- rhombohedral Sb<sub>2</sub>S<sub>3</sub> in R-3c, no. 167: r2SCAN atomic volume 28 A^3/atom; vs lab value: Sb2S3 (Pnma): volume 24.16 Å³/atom (diffraction)
- orthorhombic C<sub>4</sub>H<sub>4</sub>I<sub>2</sub>ZnN<sub>2</sub> in Imma, no. 74, under 3 GPa pressure: rVV10 atomic volume 13 A^3/atom
- rhombohedral MgGe<sub>2</sub> in R-3m, no. 166: HSE06 atomic volume 21 A^3/atom
- tetragonal CdHgZn<sub>2</sub>S<sub>4</sub> in I-42m, no. 121, +2% axial strain in the [001] direction: HSE06 atomic volume 23 A^3/atom
- orthorhombic BaCaPb in Pnma, no. 62, under 3 GPa pressure: PBEsol atomic volume 34 A^3/atom
- trigonal MgHg<sub>5</sub>SeTe<sub>5</sub> in P3m1, no. 156: LDA atomic volume 32 A^3/atom
- orthorhombic MnFe<sub>3</sub> in Pmma, no. 51: r2SCAN atomic volume 11 A^3/atom
- beta-MnO<sub>2</sub> in P4<sub>2</sub>/mnm, no. 136, under biaxial strain of +1.5% in the (001) plane: r2SCAN atomic volume 9 A^3/atom; vs lab value: unstrained MnO2 (P42/mnm): volume 9.24 Å³/atom (diffraction)
- monoclinic MgHg<sub>2</sub>Se<sub>3</sub> in Cc, no. 9: WC atomic volume 29 A^3/atom
- cubic Y<sub>4</sub>P<sub>3</sub>Bi in Pm-3m, no. 221, under 2 GPa pressure: PET-MAD-S 1.6+D3(BJ) (machine-learned potential) atomic volume 24 A^3/atom
- SnSe2 in I4/mcm: rVV10 atomic volume 27 A^3/atom; vs lab value: SnSe2 (P-3m1): volume 25.64 Å³/atom (diffraction)
- O3-LiCrO<sub>2</sub>, +0.8% axial strain in the [0001] direction: PBEsol (remark: not the ground state) atomic volume 9 A^3/atom; vs lab value: unstrained LiCrO2 (R-3m): volume 8.76 Å³/atom (diffraction)